First-principles data

1. AlTa in P4/mmm, tetragonal: r2SCAN magnetic moment per atom 0.00 Bohr magnetons per atom
2. Bi2NiZr6 in P-62m, hexagonal: r2SCAN mass density 8.53 g/cm3, energy above the convex hull of competing phases -55 meV atom⁻¹, cohesion energy 5.26 eV per atom, density of states at the Fermi energy 0.72 per eV per atom
3. orthorhombic inverse perovskite Sr3SiO: Boltzmann equation in r2SCAN Wigner coherence term as a fraction of the total lattice thermal conductivity at 300 K (r2SCAN, Boltzmann transport) 12.62 %, lattice thermal conductivity anisotropy ratio κ_max/κ_min at 300 K (BTE, r2SCAN) 1.06, smallest principal value of the lattice thermal conductivity tensor at 300 K from the Boltzmann transport equation with r²SCAN 2.59 W m-1 K-1, average phonon linewidth-to-frequency ratio at 300 K from the Boltzmann transport equation with r2SCAN 2.93 %, mean phonon thermal conductivity at 300 K calculated with the r2SCAN functional 2.67 W m-1 K-1
4. In2CaP2 in P63/mmc, hexagonal: r2SCAN κ_lat along the a axis at 300 K from the phonon Boltzmann equation in r2SCAN 6.33 W m-1 K-1, lattice thermal conductivity along the b axis at 300 K (BTE, r2SCAN) 6.33 W m-1 K-1, c-axis κ_lat at 300 K from first-principles Boltzmann transport (r²SCAN) 5.39 W m-1 K-1, phonon mean free path at which the normalized cumulative κ_L reaches 0.5 (BTE with r2SCAN, T = 300 K) 77.1 nm, directionally averaged lattice thermal conductivity κ_l at 300 K for a monoisotopic composition (Peierls–Boltzmann equation, r2SCAN) 6.04 W m-1 K-1, relative weight of four-phonon processes in the scattering of heat-conducting phonons at 300 K (r2SCAN Boltzmann transport) 5.0 %
5. MgS2O7 in P-1: HSE06 (remark: without LO-TO splitting) highest Γ-point phonon frequency 1402 1/cm
6. Mg4BaSi2 in Cmmm, orthorhombic: r2SCAN magnetic moment per atom 0.00 Bohr magnetons per atom
7. VCu3S4 in P-43m, cubic, (100) surface plane: r2SCAN ionization energy 4.55 eV
8. wurtzite-derived MgGeN2: G₀W₀@r2SCAN computed difference between the direct and fundamental G0W0 band gaps without excitonic effects 0.00 eV
9. MoFeSr2O6 in I4/m, tetragonal: r2SCAN+U cell volume per atom 12.3 Å3/atom [experimental value: MoFeSr2O6 (I4/mmm): volume = 12.28 Å³/atom (diffraction)]
10. In2V2O7 in C2/m: Boltzmann equation in r2SCAN+U (remark: without scattering by spins) ratio of maximum to minimum directional lattice thermal conductivity at 300 K from the Boltzmann transport equation with r2SCAN+U 1.08, lowest directional κ_L at 300 K (r²SCAN+U) 4.35 W m-1 K-1, orientation-averaged phonon thermal conductivity at T = 300 K from r²SCAN+U Boltzmann transport calculations 4.49 W m-1 K-1
11. Ca2WO5 in P21/c: r2SCAN+rVV10 mass density 5.63 g/cm3, energy above the convex hull of competing phases 35 meV atom⁻¹, cohesion energy 6.38 eV per atom
12. Lu5SbTe5 in C2/m, monoclinic: r2SCAN incompressibility 55 GPa
13. TiCaF6 in Fm-3m, cubic: PBEsol, with the gap widened to HSE06's electronic part of the relative permittivity after widening the bandgap to that of HSE06 2.0, static dielectric constant with the band gap corrected to the HSE06 value 6.4
14. HfSiO4 in Cmmm, orthorhombic: r2SCAN shear modulus G 143 GPa, Young's modulus 365 GPa [experimental value: HfSiO4 (I41/amd): Young's modulus = 297 GPa (powder, nanoindentation)]
15. MgHfO3 in R3c: r2SCAN+rVV10 shear modulus G 98 GPa, Young's modulus 248 GPa
16. Cr2Ho2C3 in C2/m, monoclinic: r2SCAN (remark: 4f levels left out) computed energy band gap 0.00 eV
17. Al2InN3 in Cmc21, orthorhombic: HSE06 magnetic moment per atom 0.00 Bohr magnetons per atom
18. MoYN2 in Pnma, orthorhombic: isotropic Eliashberg theory in r2SCAN isotropic Eliashberg T_c 0.0 K
19. La7Pb3O2 in Cmmm: r2SCAN formation energy -1.47 eV per atom
20. Th2CN in R-3m, rhombohedral: r2SCAN shear modulus G 88 GPa, Young's modulus 226 GPa
21. Ni3Fe2 in C2/m, monoclinic: r2SCAN, Reuss's bound at 300 K bulk modulus (Reuss bound) at 300 K calculated with r²SCAN 187.8 GPa
22. Zr4CaN5 in I4/m, tetragonal: phonons alone in r2SCAN, at 300 K r2SCAN electron mean free path at 300 K, including any spin-orbit correction 5.7 nm, phonon contribution to the electrical resistivity at 300 K 22.51 μΩ·cm
23. BiAlB2O6 in R-3, rhombohedral: PBE0 cell volume per atom 10.2 Å3/atom
24. Pt3Si2 in Cmcm, orthorhombic, (110) surface plane: r2SCAN γ_surf 1.22 J/m²
25. inverse trirutile WCr2O6 in P42/mnm, tetragonal, (211) surface plane: r2SCAN+U γ_surf 1.53 J/m²
26. ordered Zr0.25Ti0.75C in Cmmm, orthorhombic: r2SCAN shear modulus G 183 GPa, Young's modulus 442 GPa
27. GaV5C2 in Cmcm, orthorhombic, spin-restricted: r2SCAN+rVV10 cell volume per atom 11.5 Å3/atom
28. Sn2SrO3 in Pnma, orthorhombic: r2SCAN formation energy -1.90 eV per atom
29. Pr3Be4Si4 in Immm: r2SCAN cell volume per atom 17.7 Å3/atom
30. In5AgTe8 in P-42m, tetragonal: r2SCAN+rVV10 largest principal value of the r2SCAN BTE lattice thermal conductivity tensor at 300 K 2.20 W m-1 K-1
31. Cu2CeTl2S4 in C2/m, monoclinic: HSE06 computed smallest valence-to-conduction band separation at the same k-point 1.79 eV, mass density 6.42 g/cm3, energy above the convex hull of competing phases 30 meV atom⁻¹
32. Fe3Y in R-3m, rhombohedral: r2SCAN formation energy 0.01 eV per atom